DFT results

According to DFT-r2SCAN, In$_2$Pt in Fm$\bar{3}$m has a λ$_e$-ph of 0.330 and an average distance an electron travels between collisions at 300 K of 17.68 nm.

According to PET-OMAD-S (machine-learned potential), VNbN$_2$ in P$\bar{6}$m2 has a bulk modulus B$_0$ of 305 GPa.

At the TASK level, defect chalcopyrite CdGa2S4 in I-4 shows a theoretical bandgap energy of 3.8 eV. In the lab, CdGa2S4 (I-4) shows a band gap of 3.58 eV (300 K).

At the DFT-PBEsol level, SnPd$_2$Y in Fm$\bar{3}$m (remark: without LO-TO splitting) shows a highest optical phonon frequency at Γ of 175 1/cm.